With DFT-r2SCAN, we obtain for Cu7Te [Fm-3m] an electron-phonon coupling constant λ of 0.488 and an electronic mean free path ℓ at 300 K of 6.785 nm.

Calculations on tetragonal As4 Cu1 W1 Zn2 [I-42m, no. 121] with DFT-PBEsol yield a C33 of 81.80 GPa, a C44 of 1.24 GPa and a νH of 0.472.

Calculations on orthorhombic Mn2 Se4 Sn1 [Cmmm, no. 65] (using the Mn2SnS4 cell parameters) with AM05 yield a magnetic moment per atom of 0.00 μB per atom.

With DFT-HSE06, we obtain for GaAl2P3 [Imm2] a calculated band gap of 2.30 eV.

With DFT-PBEsol, we obtain for monoclinic Hf2 Na2 O5 [C2/m, no. 12] (+1.5% uniaxial deformation along [100]) a volume per atom of 16.7 Å3/atom.

With DFT-r2SCAN, we obtain for AgICl6 [Fm-3m] a volume per atom of 33.8 Å3/atom.

Calculations on tetragonal Al2 Fe1 Ir2 Pd1 Ti2 [P-4m2, no. 115] ((001) plane strained biaxially by +2%, remaining dimensions unchanged) with AM05 yield a magnetic moment per atom of 0.07 μB per atom.

With DFT-HSE06, we obtain for tetragonal ordered In0.5Al0.5Sb [P-4m2, no. 115] (biaxial ε∥ = +0.8%, (001) plane) a calculated band gap of 1.12 eV.

Calculations on rhombohedral As1 Mg2 Pt3 [R-3m, no. 166] with DFT-PBEsol yield a DOS within ~0.2 eV of EF of 0.319 states/eV per atom, an isotropic shear modulus μ (Hill approximation) of 61.14 GPa, a Young's modulus (Voigt–Reuss–Hill average) of 162.0 GPa, a C11 of 262.5 GPa, a C12 of 102.0 GPa and a C13 of 94.26 GPa.

With r2SCAN-L, we obtain for tetragonal Au3 Mg2 Nb1 [P4/mmm, no. 123] a DOS within ~0.4 eV of EF of 0.465 states/eV per atom.

With MS-B86bl, we obtain for hexagonal Cu1 Ga2 Mg6 [P-62m, no. 189] a DOS within ~0.2 eV of EF of 0.386 states/eV per atom.

With r2SCAN+SOC, we obtain for orthorhombic Ag1 Ga1 S1 Te1 [I212121, no. 24] (remark: doubtful: it includes the strain energy of another functional's geometry) a ΔEf of -0.46 eV atom⁻¹.

Calculations on MgCd2ZnO4 [Imma] with DFT-PBEsol yield a hole effective mass (harmonic mean over directions) of 0.751 m0, an isotropic shear modulus μ (Hill approximation) of 59.70 GPa, a Young's modulus (Voigt–Reuss–Hill average) of 158.8 GPa, a νH of 0.330 and a speed of sound (longitudinal, polycrystalline) of 5.795 km/s.

With DFT (LDA), we obtain for monoclinic H1 I2 K1 [C2/c, no. 15] a ΔEf of -1.00 eV atom⁻¹.

With DFT-PBEsol, we obtain for tetragonal Al2 Co2 Ti1 [I4/mmm, no. 139] a magnetic moment per atom of 0.51 μB per atom.

With MACE-MPA-0 (machine-learned potential), we obtain for monoclinic Ba6 S2 Se3 Te1 [C2/m, no. 12] an isotropic shear modulus μ (Hill approximation) of 22.97 GPa, a Young's modulus (Voigt–Reuss–Hill average) of 57.70 GPa, a frequency of the highest optical mode at Γ in the computed cell of 172.6 cm⁻¹, a ΔH_mix relative to Ba2SeTe (P4/mmm) and Ba2SeS (P4/mmm) of 1.012 meV per atom, a νH of 0.256 and a speed of sound (longitudinal, polycrystalline) of 3.874 km/s.

With DFT-HSE06, we obtain for Y2Rh [R-3m] (on the lattice of La2Rh) (remark: doubtful: it relaxed to a cell whose proportions differ from the given one's by over 8%; without LO-TO splitting) a maximum zone-center phonon frequency (no LO-TO splitting) of 151 cm⁻¹.

Calculations on rhombohedral Cd4 Se2 Te3 Zn1 [R3m, no. 160] (using the Hg4ZnSe2Te3 cell parameters) with DFT-PBEsol (remark: doubtful: the gap is so narrow that the bands may be crossed or inverted) yield a calculated band gap of 0.09 eV.

With DFT-HSE06, we obtain for InGa3P2As2 [Pm] a volume per atom of 22.9 Å3/atom.

With DFT-HSE06, we obtain for tetragonal Ni1 Rh2 Ti3 [P4/mmm, no. 123] (using the Ti3IrRh2 cell parameters) a calculated band gap of 0.00 eV.

With HSE12, we obtain for tetragonal Al2 Au2 Cu1 Ti2 Zn1 [P-4m2, no. 115] a DOS within ~0.2 eV of EF of 0.335 states/eV per atom.

With DFT-PBEsol, we obtain for orthorhombic Au2 Si5 Sr2 Zn1 [Amm2, no. 38] (remark: without LO-TO splitting) a maximum zone-center phonon frequency (no LO-TO splitting) of 350 cm⁻¹.

Experimentally, Li2 O3 Zr1 (C2/c) has a = 5.422, b = 9.022, c = 5.419 Å (neutron powder diffraction, on the paper's own axes). Calculations on monoclinic Li2 O3 Zr1 [C2/c, no. 15] with DFT-r2SCAN (remark: doubtful) yield a cell length c of 6.049 Å.

With DFT-HSE06, we obtain for rhombohedral B2 Lu1 O6 Sc1 [R-3, no. 148] a volume per atom of 10.7 Å3/atom.